{"compound": "Ag2ScVS4", "space_group": "Pmma", "method": "r2SCAN meta-GGA", "E_f [eV per atom]": -1.09}
{"compound": "potassium tritelluride", "space_group": "Pnma", "method": "r²SCAN+rVV10", "E_f [eV per atom]": -0.86}
{"compound": "Ti2Fe3Si", "space_group": "R-3m", "experiment": "Ti2Fe3Si (alloy, P63/mmc): formation enthalpy -335.4 kJ/mol, or -0.5794 eV/atom (isoperibolic calorimetry)", "method": "r2SCAN meta-GGA", "E_f [eV per atom]": -0.47}
{"compound": "ZrAuGa", "space_group": "F-43m", "method": "HSE06 hybrid DFT", "E_f [eV per atom]": -0.63}